calcium peroxide (Fm-3m, No. 225) by DFT (LDA) (remark: doubtful: a missing or small moment may come from starting with too little spin, or none) => formation energy -1.52 eV/atom [expt.: CaO2 (I4/mmm): formation enthalpy = -157.4 kcal/mol]
SrCaFeGeO6 (F-43m) by PBEsol+DMFT => largest lasting moment of a d shell in the paramagnet 3.812 μB, largest instantaneous moment of a d shell 3.965 μB
Ca3YPt4 (I4/mmm) by DFT (PBEsol) (remark: without LO-TO splitting) => highest zone-center phonon 260 cm-1
Ga2TeSe (P-3m1, No. 164) by BEEF-vdW => volume 30.5 Å³/atom
C2I4O2Pt2 (C2/c, No. 15), (010) biaxial strain, ε = -0.8% by HSE06+D3(BJ) (remark: doubtful) => electron effective mass 1.99 m_e
AgCo2Sb4 (R-3m, No. 166) by DFT (LDA) => formation energy -0.08 eV/atom
LiNbCl6 (R-3) by DFT (PBEsol) (remark: doubtful) => Poisson's ratio (Hill average) 0.203, longitudinal speed of sound in a polycrystal 3.172 km/s, elastic Debye temperature 223.2 K
Hf5RhRu4 (P4/mmm), -1% biaxial strain in the (001) plane by DFT (PBEsol) => theoretical band gap 0.00 eV
Co2AlSn (P4/mmm), P4/mmm order with 67% unlike pairs by SCAN+rVV10 => magnetic moment 0.36 μB/atom
Co2Ti5Ta (P-4m2, No. 115) by PET-OMat-S (machine-learned potential) (remark: doubtful: the cell is unstable against strain in DFT) => elastic constant C44 29.44 GPa, Poisson's ratio (Hill average) 0.395, longitudinal speed of sound in a polycrystal 4.983 km/s, transverse speed of sound in a polycrystal 2.074 km/s, elastic Debye temperature 282.9 K
delafossite ScCuO2 (R-3m), +3% biaxial strain in the (0001) plane by hybrid DFT (HSE06) => electron effective mass 0.71 m_e
C8H6Se2 (P21/c, No. 14), under 3 GPa pressure by r2SCAN+D3(BJ) (remark: without LO-TO splitting) => highest zone-center phonon 3266 cm-1
BaAg2Ga (R-3m) by r2SCAN+D3(BJ) => density of states within about 0.2 eV of the Fermi level 0.528 states/eV per atom, mean Fermi velocity 5.850 10⁵ m/s
Cr2HfZr2S8 (C2/m) by DFT (PBEsol) => density of states within about 0.4 eV of the Fermi level 0.372 states/eV per atom, spin polarisation near the Fermi level 9.39 %, largest spin moment on one atom 2.523 μB
Bi2Se2Te (R3m, No. 160) by rev-vdW-DF2 => volume 30.8 Å³/atom [expt.: Bi2Se2Te (R-3m): volume = 29.43 Å³/atom (diffraction)]
Np2Te5 (P42/nmc), +1.5% uniaxial strain along [110] by optB86b-vdW => density of states within about 0.4 eV of the Fermi level 1.772 states/eV per atom, spin polarisation near the Fermi level 87.70 %